DFT results

According to DFT-r2SCAN, TlY3O6 [R-3] has a ΔH_f of -3.07 eV per atom. According to r²SCAN+U, Y6CoV5O24 [F222] has a shear modulus of elasticity of 51 GPa and an E of 137 GPa. Measurements on NiI2 (R-3m) find a formation enthalpy of -96.4 kJ/mol (at 298 K, from a review of thermodynamic data). At the DFT-r2SCAN level, CdCl2-type NiI2 shows a ΔH_f of -0.34 eV per atom. At the r²SCAN+rVV10 level, the CaBe2As2 (001) surface [I4/mmm] shows a specific surface energy of 0.67 J m⁻².